First-principles data

| formula | space group | case | experiment | method | remark | result |
|---|---|---|---|---|---|---|
| AuCuIn4 | P4/mmm, No. 123 | - | - | r²SCAN+SOC | - | density of states within about 0.4 eV of the Fermi energy 0.312 states/eV per atom |
| HfPtZn | P21/m, No. 11 | - | - | r2SCAN | - | density of states within about 0.4 eV of the Fermi energy 0.397 states/eV per atom |
| AgIn2NiBiSb | C2 | - | - | PBEsol | - | density of states within about 0.4 eV of the Fermi energy 0.458 states/eV per atom; largest normal-mode wavenumber at the simulation cell's Brillouin-zone center 163.2 cm-1; alloy formation enthalpy from the F222 parent compounds AgIn2NiBi2 and AgIn2NiSb2 -1.354 meV atom⁻¹ |
| TiAl3 | I4/mmm, No. 139 | constrained to the CrAl3 lattice | - | LDA | - | density of states within about 0.4 eV of the Fermi energy 0.480 states/eV per atom |
| La2Fe2Si2C | C2/m | - | - | PBEsol | - | density of states within about 0.4 eV of the Fermi energy 0.537 states/eV per atom; largest normal-mode wavenumber at the simulation cell's Brillouin-zone center 826.8 cm-1 |
| Pb3Ge4 | R-3m, No. 166 | constrained to the Sn3Ge4 lattice | - | LDA | - | density of states within about 0.4 eV of the Fermi energy 0.131 states/eV per atom |
| MoAl5 | P6322, No. 182 | - | - | r2SCAN | - | density of states within about 0.4 eV of the Fermi energy 0.183 states/eV per atom; isotropic shear modulus μ (Hill approximation) 106.5 GPa; VRH-averaged elastic modulus E 252.5 GPa; C11 259.5 GPa; C12 69.76 GPa; C13 61.68 GPa |
| La3GaO | Pm-3m, No. 221 | - | - | LDA+U | - | density of states within about 0.4 eV of the Fermi energy 0.677 states/eV per atom |
| VAu4 | C2/m, No. 12 | - | VAu4 (I4/m): ordered moment = 1 μB (for V, pulsed-field magnetization) | HSE06 | - | density of states within about 0.4 eV of the Fermi energy 0.229 states/eV per atom; largest on-site spin moment 2.564 μ_B |
| Pt5Cu | Amm2, No. 38 | - | - | LDA | - | density of states within about 0.4 eV of the Fermi energy 1.372 states/eV per atom |
| K2SrLa3Ca6 | I4mm, No. 107 | - | - | r2SCAN | - | density of states within about 0.4 eV of the Fermi energy 1.264 states/eV per atom; largest normal-mode wavenumber at the simulation cell's Brillouin-zone center 160.5 cm-1 |
| AgAl | Pmma, No. 51 | - | - | HSE06 | - | density of states within about 0.4 eV of the Fermi energy 0.170 states/eV per atom |
| Zr2TiCo6Sn3 | Immm, No. 71 | - | - | rVV10 | - | density of states within about 0.4 eV of the Fermi energy 0.420 states/eV per atom; spin polarization P close to the Fermi level 21.01 %; largest on-site spin moment 1.066 μ_B |
| Ba3FeBi2O9 | P-3m1, No. 164 | applied [11-20]–[1-100] shear of +6.75% | - | PBEsol | - | density of states within about 0.4 eV of the Fermi energy 0.180 states/eV per atom; spin polarization P close to the Fermi level -31.86 %; largest on-site spin moment 2.592 μ_B; E_strain 12.19 meV atom⁻¹; shearing stress 3.875 GPa |
| NiPdIn4 | P4/mmm, No. 123 | - | - | HSE06 | doubtful | density of states within about 0.4 eV of the Fermi energy 0.308 states/eV per atom |
| MgRuIrSn | Imm2, No. 44 | - | - | HSE06 | - | density of states within about 0.4 eV of the Fermi energy 0.243 states/eV per atom |